rhombohedral Mo3C2P (R32, no. 155) by PBEsol => DOS within ~0.4 eV of E_F 0.293 states/eV per atom, G_H 186.1 GPa, Young's modulus (Voigt–Reuss–Hill average) 464.2 GPa, highest Gamma-point phonon wavenumber of the calculated cell 541.2 cm⁻¹, mixing energy relative to MoP and MoC in the P-6m2 structure 208.6 meV atom⁻¹, Poisson's ratio (Hill) 0.247
tetragonal SrMg2H6 (P4/mmm, no. 123) by MACE-MPA-0 (machine-learned potential) => heat of formation -0.4 eV/atom
orthorhombic zinc metasilicate (Amm2, no. 38) by rigid-ion Morse (force field) => cell volume per atom 13 Å3/atom; vs experimental value: ZnSiO3 (C2/c): volume = 11.05 Å³/atom (diffraction)
Mg3AgZn2 (P4/mmm) by HSE06 (remark: doubtful: the k-mesh, or the interpolation on it, may be too coarse) => DOS within ~0.2 eV of E_F 0.214 states/eV per atom
Sr4Te3S (Pm-3m) by HSE06 (remark: doubtful: it includes the strain energy of another functional's geometry) => mixing energy relative to SrS and SrTe in the Fm-3m structure 70.95 meV atom⁻¹
tetragonal Ir4Ga3Ge (P4/mmm, no. 123) by PET-OMat-S (machine-learned potential) (remark: without LO-TO splitting) => highest Γ-point phonon frequency 254 cm⁻¹
rhombohedral Mo2Si3C5 (R3m, no. 160), uniaxially strained by -1.5% along [0001] by HISS => DOS within ~0.2 eV of E_F 0.211 states/eV per atom, strain energy E_s 3.687 meV atom⁻¹, uniaxial stress σ (positive in tension) -7.103 GPa
monoclinic ZnSiPSb (Cc, no. 9) by PBEsol => heat of formation -0.1 eV/atom
rhombohedral Ga3Al2N3P2 (R3m, no. 160) by LDA => DOS within ~0.2 eV of E_F 0.072 states/eV per atom
tetragonal Hf4Si2AsPTe4 (I-42m, no. 121) by HSE12s => calculated band gap E_g 0.0 eV
trigonal ordered LiNbSe1.5S0.5 (P3m1, no. 156), [11-20] axis strained by +3%, remaining dimensions unchanged by PET-OMAD-S+D3(BJ) (machine-learned potential) => strain energy E_s 7.103 meV atom⁻¹, uniaxial stress σ (positive in tension) 4.580 GPa
FrCs2TaO4 (I-42m) by MS1 => heat of formation -2.3 eV/atom